| Crystal | Symmetry | System | Method | Remark | Computed band gap [eV] | measured |
|---|---|---|---|---|---|---|
| tetragonal ordered Mg<sub>2.5</sub>Cd<sub>0.5</sub>Pt<sub>2</sub>Au | #139 | external pressure of 10 GPa | HSEsol | - | 0.0 | - |
| tetragonal La<sub>3</sub>InO (lanthanum indium oxide) | #123 | - | HSE06 | - | 0.0 | La3InO (perovskite, Pm-3m): band gap 0 eV (a metal, no gap) |
| monoclinic CdSnS<sub>2</sub> (cadmium tin sulfide) | #12 | - | r2SCAN+SOC | doubtful: the gap is so narrow that the bands may be crossed or inverted | 0.1 | - |
| rhombohedral ordered W<sub>0.5</sub>Mo<sub>0.5</sub>Se<sub>2</sub> | #160 | - | GW (G0W0@HSE06) | - | 1.6 | W0.5Mo0.5Se2 (monolayer, P63/mmc): optical gap 1.63 eV (monolayer, 12 K, photoluminescence) |